First-principles data

Experiment gives ScN (Fm-3m) a volume of 10.94 Å³/atom (diffraction). PW91 predicts that cubic scandium nitride has a cell volume per atom of 11.5 Å³ per atom.
PBE gives zinc-blende Si₀.₅Sn₀.₅ a cell volume per atom of 27.9 Å³ per atom.
Measurements on LaScO3 (Pnma) find a volume of 13.31 Å³/atom (diffraction). optB88-vdW predicts that lanthanum scandate (LaScO₃) (R3̄c) has a cell volume per atom of 13.4 Å³ per atom.
PET-OMat-S (machine-learned potential) predicts that PtNiGe₂ (Pmn2₁) has a cell volume per atom of 15.5 Å³ per atom.
RPBE predicts that CsScMoWO₈ (P3m1) has a cell volume per atom of 22.4 Å³ per atom.
PBEsol gives B2PSb (P3m1) a cell volume per atom of 14.6 Å³ per atom.
PET-OMat-S (machine-learned potential) gives Hg3PbS4 (Pm-3m) a cell volume per atom of 22.9 Å³ per atom.
In experiments on Rh (Fm-3m), the volume is 13.75 Å³/atom (diffraction). PET-MAD-S 1.6 (machine-learned potential) predicts that hcp Rh (P63/mmc) has a cell volume per atom of 13.8 Å³ per atom.
PET-OMat-S (machine-learned potential) gives CuPt-ordered GaAlAs2 (R3m) a cell volume per atom of 23.7 Å³ per atom.
r²SCAN gives Ga₆AsP₂Sb₃ (P31m) a cell volume per atom of 24.8 Å³ per atom.
Experimentally, CdO (Fm-3m) has a volume of 12.94 Å³/atom (diffraction). SevenNet-l3i5+D3(BJ) (machine-learned potential) predicts that zinc-blende cadmium oxide has a cell volume per atom of 16.8 Å³ per atom.
PBE+D3(BJ) predicts that tetradymite-type Bi₂SeTe₂ has a cell volume per atom of 31.7 Å³ per atom.
PBE+D3(BJ) gives ordered Sn₀.₅Ge₀.₅Se₂ (P2/m) a cell volume per atom of 23.8 Å³ per atom.
PBE predicts that ordered In₀.₅Ga₀.₅Sb₀.₇₅P₀.₂₅ (R3m) has a cell volume per atom of 30.9 Å³ per atom.
PBEsol gives ZrNbB₄ (Pmmm) a cell volume per atom of 9.6 Å³ per atom.
Experimentally, TiH2 (Fm-3m) has a volume of 7.25 Å³/atom (diffraction). PBEsol gives δ-titanium hydride (Fm3̄m) a cell volume per atom of 7.0 Å³ per atom.